## La2FeZrS6 (No. 225)
HSEsol results
calculated bandgap energy: 1.4 eV

## GeSi5C6 (No. 157), +1% equibiaxial strain in (10-10)
PBE+D3(BJ) results
calculated bandgap energy: 2.3 eV

## ordered InTe0.5S0.5 (No. 123)
PW91 results
calculated bandgap energy: 0.0 eV

## MoSSe (No. 187)
HSEsol results
calculated bandgap energy: 1.1 eV
observed: MoSSe (Janus 1H monolayer, P3m1): optical gap = 1.75 eV (monolayer, 77 K, photoluminescence)

## AlCd2 (No. 139), cell parameters taken from AlAu2
PBEsol results
calculated bandgap energy: 0.0 eV

## fluorite-type SiO2
r2SCAN results
calculated bandgap energy: 2.4 eV
observed: SiO2 (phase not stated): band gap = 9.0 eV (indirect)

## ordered InSe0.5S0.5 (No. 187), -2% equibiaxial strain in (0001)
vdW-DF-C09 results
calculated bandgap energy: 0.8 eV

## ordered Hf0.5Ti0.5O2 (No. 119), at a pressure of 10 GPa
PBE0 results
calculated bandgap energy: 4.6 eV
observed: Hf0.5Ti0.5O2 (orthorhombic, Pbcn): optical gap = 3.42 eV (nanostructure, nanocrystalline sputtered film, allowed indirect transition, optical transmission)

## KTaO3 (Pm-3m)
GW (G0W0 from PBE) results
calculated bandgap energy: 3.3 eV
observed: band gap = 3.5 eV (perovskite)

## ordered W0.5Mo0.5 (No. 38), +1.5% [010] uniaxial strain
LDA results
calculated bandgap energy: 0.0 eV

## ordered Mg0.4Cd0.6O (No. 160)
PBE results
calculated bandgap energy: 0.2 eV

## MgSnZn2O4 (C2/m), at 12 GPa
HSE06@PBE results
calculated bandgap energy: 0.9 eV